Benchmark for MgLa4Co (F-43m)

Lattice constant a: calculated: r²SCAN 14.18 Å; GGA-PBE 14.21 Å | expt.: 14.284 Å (X-ray diffraction)